Calculated properties

1. Cd3Zn5S2Te6 in Cm: HSE06 hybrid DFT computed largest gap near EF 1.241 eV, computed energy gap between occupied and unoccupied states 1.241 eV
2. Zn₂CdS₂Te in P3m1, no. 156, (11-20) surface, 4.1 Å thick layer: r2SCAN+D3(BJ) specific surface energy 0.40 J/m²
3. ordered Zr₀.₅Ti₀.₅Se₂ in C2/m, no. 12, two-dimensional (2D) nanosheet, thickness of 2 layers: r2SCAN meta-GGA ionisation energy 5.61 eV
4. MnZr₃Sc₃As₂ in P31m, no. 157: r2SCAN meta-GGA density of states N(E) averaged over approximately EF ± 0.4 eV 1.087 states/eV per atom
5. Rh₂Mg₂Sr in I4/mmm, no. 139, Pb substitutional on Mg, 1-in-10 replacement: DFT (PBEsol) substitutional energy -0.45 eV
6. AuBa₂O₂Br in R-3m, no. 166, (11-20) surface, 8.6 Å thick layer: SCAN+rVV10 computed Eg^dir 2.544 eV
7. Al₅RhCa in P4/mmm, no. 123, Na substitutional on Ca, 1-in-4 replacement: PBEsol+DMFT maximum dynamically screened moment of a d shell in the paramagnetic state 0.032 μ_B, maximum instantaneous local moment of a d shell 1.094 μ_B
8. In₂ZnSc in Cmcm, no. 63: DFT-LDA (remark: doubtful: it includes the strain energy of another functional's geometry) ΔHf -0.32 eV/atom
9. Al₄Ni₃Ti in I4/mmm, no. 139, (100) surface, 3.9 Å thick layer: PBEsol+DMFT maximum dynamically screened moment of a d shell in the paramagnetic state 0.762 μ_B, maximum instantaneous local moment of a d shell 1.785 μ_B, quasiparticle mass renormalization 1.422
10. RuBa₂NaO₆ in Fm-3m, no. 225, (110) surface, 5.8 Å thick layer: r2SCAN meta-GGA net magnetic moment μ 0.10 Bohr magnetons per atom
11. Al₉CuNiPt₄ in Cm, no. 8, neutral Al vacancy (site 8 of 9), 45-atom supercell: vdW-DF2 density of states N(E) averaged over approximately EF ± 0.4 eV 0.445 states/eV per atom
12. AgPt₂B in P2₁/m, no. 11, (100) surface, 11.2 Å thick layer: AM05 density of states N(E) averaged over approximately EF ± 0.2 eV 0.322 states/eV per atom
13. stannite CdCu₂GeS₄, (100) surface, 10.9 Å thick layer: DFT-LDA computed Eg^dir 0.775 eV [lab value: bulk CdCu2GeS4 (Pmn21): band gap = 2.04 eV (powder, external quantum efficiency edge)]
14. CaCsSbBr₆ in P312, no. 149: MACE-MPA-0 (machine-learned potential) (remark: without LO-TO splitting) highest phonon wavenumber at q = 0 (without LO–TO splitting) 213 cm^-1
15. Mg4ZnSSe4 in P1: DFT-LDA (remark: doubtful: it includes the strain energy of another functional's geometry) ΔHf -1.17 eV/atom
16. Sc₈C₂BiPb₃ in Amm2, no. 38: PET-OMat-S (machine-learned potential) volume 22.0 Å³/atom
17. SrSn2Te3 in Immm: HSE06 hybrid DFT computed electronic band gap 1.01 eV
18. β-TeO₃: DD-RSH-CAM computed largest gap near EF 4.163 eV, computed energy gap between occupied and unoccupied states 4.163 eV [lab value: optical gap = 3.1 eV (at an unstated temperature, by diffuse reflectance)]
19. orthorhombic PVO₄ in Cmcm, no. 63, Si substitutional on P, 1-in-6 replacement: AM05 (remark: not the ground state) M_tot per cell 11 μ_B, maximum local spin moment 1.836 μ_B
20. HfRh4Zn2Si in P4/mmm, Al substituting for Si, 1 in 4: optPBE-vdW (remark: doubtful: it includes the strain energy of another functional's geometry) substitutional energy -0.86 eV
21. ZrMn2B2 in I4/mmm, (100) surface, 11.8 Å film: HISS (remark: doubtful) electron work function 4.12 eV
22. PtCe in Cmcm, no. 63: DFT (PBEsol) net magnetic moment μ 0.19 Bohr magnetons per atom
23. Sc₄Y₃N₇ in I4mm, no. 107, Zr substitutional on Sc (site 1 of 4), doped with 12.5% zirconium: r2SCAN meta-GGA cell parameter a 3.319 Å, lattice constant c 32.79 Å, ⟨d⟩ from the doped site to its 6 NNs 2.309 Å, per-atom volume change ΔV/V0 0.010 %
24. Pt3Au in Cmmm: DFT (PBEsol) density of states N(E) averaged over approximately EF ± 0.4 eV 1.153 states/eV per atom